Simulation summary

With optB88-vdW, we obtain for B1 LaS a TO phonon at Γ of 259 cm⁻¹.
Calculations on Cu (space group Fm-3m) with revPBE+D3 yield a lattice constant a of 3.529 Å. Measurements on it find a = 3.62 Å (fcc).
Calculations on Cs2PdSe8 (space group #142) with PBE+D3 yield a formation energy of -0.47 eV/atom.
Calculations on Zr5Ge3 (space group P63/mcm) with MACE-MPA-0 (a learned potential that was trained on PBE), at its own relaxed structure and not DFT's yield a volume of 19.8 Å³/atom.
With r²SCAN+rVV10, corrected for spin-orbit coupling, we obtain for C11b WSi2 a formation energy of -0.31 eV/atom. When it is measured, the formation enthalpy is -91.8 kJ/mol.
With r²SCAN with independent particles and G0W0's gap, where absorption reaches 1 per μm, we obtain for rock-salt NaCl (space group #225) (with r2SCAN cell and atomic positions) a theoretical optical gap of 8.62 eV. Experimentally, it has a band gap of 9.1 eV.
With BEEF-vdW, Reuss's bound, as under hydrostatic pressure, we obtain for monoclinic ZrO2 (space group #14) a bulk modulus of 174 GPa. Experimentally, it has a bulk modulus of 210 GPa (ZrO2 type, 7-coordinated).
Calculations on B2 YAu with PET-MAD (a learned potential that was trained on r²SCAN), at its own relaxed structure and not DFT's yield a formation energy of -0.92 eV/atom.
With r²SCANh, we obtain for LaCuOSe (space group #129) (with r2SCAN cell and atomic positions) a theoretical band gap of 2.58 eV. Experiment gives it a band gap of 2.8 eV (direct).
With PBE0, we obtain for Fe2VSn (space group Fm-3m) a spin moment of Fe of 2.72 μB and a spin moment of V of 0.02 μB.
Calculations on cubic Laves phase LaRu2 with PET-OMATPES (a learned potential that was trained on r²SCAN), at its own relaxed structure and not DFT's yield a formation energy of -0.14 eV/atom.
Calculations on mullite-type Bi2Fe4O9 with DFT-HSE06 yield a formation energy of -1.56 eV/atom.